Simulation summary

formula  symmetry  case  theory  remark  calculated energy gap [eV]  measured
CsAgF₃  No. 140  -  rSCAN  -  0.00  -
MgPbSSe  No. 160  -  rSCAN  -  1.13  -
ordered ScTa₀.₅Nb₀.₅O₄  No. 3  -  HSE  -  5.33  -
CdCo₂O₄  No. 59  -  HSE03  -  3.11  -
Sn₃Sb  No. 6  in the unit cell of Bi₃Sb  GGA-PBE  -  0.00  -
ordered In₀.₅Ga₀.₅P₀.₅As₀.₅  No. 160  biaxially strained by +2% in the (0001) plane  LDA  doubtful: the gap is so narrow that the bands may be crossed or inverted  0.09  -
Sr2Bi2O4BrCl  Amm2  -  HSE06@PBE  -  4.37  -
InBAsP  No. 31  biaxially strained by -1.6% in the (001) plane  HSE06@PBE  -  0.89  -
zinc-blende GaP  No. 216  -  LAK  -  2.29  band gap 2.3 eV (zinc-blende, indirect)
MoW₂N₃  No. 190  -  GGA-PBEsol  -  0.00  -
Mo₇CrN₈  No. 8  -  r²SCAN  -  0.00  -
ordered Hf₀.₅Zr₀.₂₅Ti₀.₂₅O₂  No. 115  1.5 GPa  GLLB-SC  -  4.23  -
NaGaSSe  No. 160  -  r2SCAN+D3(BJ)  -  0.82  -
Fe₃CoB₄  No. 6  under uniaxial strain of -2% in the [001] direction  r²SCAN  -  0.00  -
Au₃Cu₅O₄  No. 5  -  HSE  -  1.60  -
ordered AlAs₀.₅Sb₀.₅  No. 115  -  GGA-PBE  -  1.11  -
ordered Hf₀.₇₅Zr₀.₂₅O₂  No. 115  -  PBE0  -  6.86  -
Pd₂PSb₂Br  No. 4  -  r²SCAN  -  0.00  -
gamma-Sn₃N₄  -  -  HSEsol  -  1.58  band gap 1.55 eV (γ, spinel)
orthorhombic tridymite (SiO₂)  No. 20  (001) biaxial strain, ε_∥ = +2.4%, ε_⊥ = 0  PBE+D3(BJ)  -  5.66  unstrained SiO2 (quartz, P3121): band gap 9.0 eV (approximate)
Y₂NiO₄  No. 139  -  LDA  -  0.00  -
ordered ZnSe₀.₅Te₀.₅  No. 156  (0001) biaxial strain, ε_∥ = +3%, ε_⊥ = 0  GGA-PBEsol  -  0.43  unstrained ZnSe0.5Te0.5 (alloy, F-43m): band gap 2.12 eV
ScYO₃  No. 161  -2.25% [0001] uniaxial strain, lateral dimensions fixed  PBE0  -  6.82  ScYO3 (amorphous): band gap 6.0 eV (film)
BiSbSe₃  -  2D sheet  GGA-PBEsol  -  0.61  -
MoSeS  No. 187  biaxially strained by +0.75% in the (0001) plane  HSE06@PBE  -  0.86  MoSeS (P3m1): optical gap 1.68 eV (film, 1 layer, photoluminescence)
NbOCl3  P42/mnm  -  rev-vdW-DF2  -  2.38  -
TiVS4  P-3m1  -  r²SCAN  -  0.00  -
ordered GaP₀.₅Sb₀.₅  No. 115  -  GGA-PBEsol  doubtful: the gap is so narrow that the bands may be crossed or inverted  0.09  -
chalcopyrite MgSiN2  I-42d  -0.75% uniaxial strain along [110]  PBE+D3(BJ)  -  3.50  unstrained MgSiN2 (Pna21): band gap 5.6 eV (X-ray emission and absorption)
Ir₂Co₃  No. 71  biaxially strained by -2.25% in the (001) plane  r²SCAN  -  0.00  -
TaOsHgZn  P4mm  at 8 GPa  GGA-PBEsol  -  0.00  -
ordered GaTe₀.₂₅Se₀.₇₅  No. 156  +2.4% [11-20] uniaxial strain, lateral dimensions fixed  PBE+rVV10L  -  0.25  -